Calculated properties

1. SrFe2(P2O7)2 (011) surface in P-1, #2: r2SCAN+U+rVV10 (remark: may be polar) surface energy 1.13 J/m2
2. AgZnGaSe3 in C2221: DFT-r2SCAN shear modulus μ 22 GPa, Young's modulus E 59 GPa
3. RhBe16Sn7Ge8As32 in P2, #3: HSEsol D_calc 5.21 g cm⁻³, ΔE vs. competing phases 53 meV atom⁻¹
4. Pb15TaTe24 in P1, #1: r2SCAN+rVV10 B0 27 GPa
5. NaPt2Ga4 in Pnma, #62: DFT-r2SCAN mean atomic volume 17.2 Å^3/atom
6. Mn13Fe3 in P4/mmm: DFT-r2SCAN mean atomic volume 13.2 Å^3/atom
7. olivine LiMnAsO4: r2SCAN+U calculated direct band gap 2.83 eV, calculated band gap with SOC 2.70 eV
8. LaCrSb3 in Pbcm, (100) surface: r2SCAN+rVV10 surface energy 1.04 J/m2
9. Hf3ZrC2 in R-3m: r2SCAN+rVV10 D_calc 10.98 g cm⁻³, ΔE vs. competing phases 46 meV atom⁻¹, E_coh 7.66 eV/atom, D(EF) 0.54 per eV per atom
10. Zr2AlSi in Amm2, #38: DFT-r2SCAN B0 129 GPa
11. Au5Sn2 (001) surface in C2/c, #15, slab: large: BEEF-vdW, on RPBE's structures O adsorption energy (BEEF-vdW) 0.86 eV, OH adsorption energy (BEEF-vdW) 0.06 eV, BEEF-vdW adsorption energy difference E_ads(O) − E_ads(OH) 0.79 eV
12. Pu2In3Bi3 in Pmmm, #47: DFT-r2SCAN shear modulus μ 21 GPa, Young's modulus E 55 GPa
13. Sr3Fe2O5 in Immm, #71: DFT-r2SCAN calculated band-gap energy 0.82 eV
14. Cd2Zn2TeSe3 in C2, #5, Cu atom occupying a Zn lattice site (Cu_Zn): the study of a defect (r2SCAN+rVV10, along one configuration coordinate) full width at half-maximum (FWHM) of the defect-related PL band at room temperature 0.24 eV, total Huang-Rhys (HR) factor of the defect centre 10.5
15. Hf2Pd2Au in Cmcm, #63: DFT (LDA) mean atomic volume 17.1 Å^3/atom
16. La3Ag4Si4 (114) surface in Immm, #71: RPBE (remark: on (114), with the saddle 0.18 eV below the gas) RPBE activation energy for H2O dissociation from the gas phase 0.00 eV
17. La2Zn5Al in Cmcm: DFT-r2SCAN shear modulus μ 37 GPa, Young's modulus E 95 GPa
18. Mg3Zr5C in P63/mcm, #193: DFT-r2SCAN (remark: the magnetic order is undecided) maximum magnetic moment on an individual atom 0.06 μB, magnetic polarization J 0.04 T, unsigned degree of spin polarisation at EF 15 %, FM stabilisation energy against the most favourable competing order 0.6 meV per magnetic atom
19. Zn2TaN3 in Cmc21, #36: DFT-HSE06 calculated direct band gap 3.57 eV, calculated band gap with SOC 3.48 eV [expt.: Zn2TaN3 (alloy, P63mc): band gap = 2.4 eV (film, UV-Vis absorption)]
20. Sr4TiN4 in P-1: the study of doping limits (r2SCAN, against HSE06's band edges) n-type doping limit (E_CBM − EF) -0.33 eV, p-type Fermi level limit above Ev 0.33 eV
21. wolframite InNbO4: r2SCAN, with faces that a learned potential relaxed and DFT didn't 5 nm particle formation energy from slabs optimized with a machine learning potential rather than DFT -2.387 eV/atom
22. LaCu4 in I-4m2: r2SCAN, from the Fermi surface average plasma frequency 1.84 eV
23. SrMn2P2 in I4/mmm, (001) surface: DFT-r2SCAN IP 1.53 eV
24. CdIn4Sb4Se in R3m, #160: HSE06+D3 heat of formation -0.22 eV/atom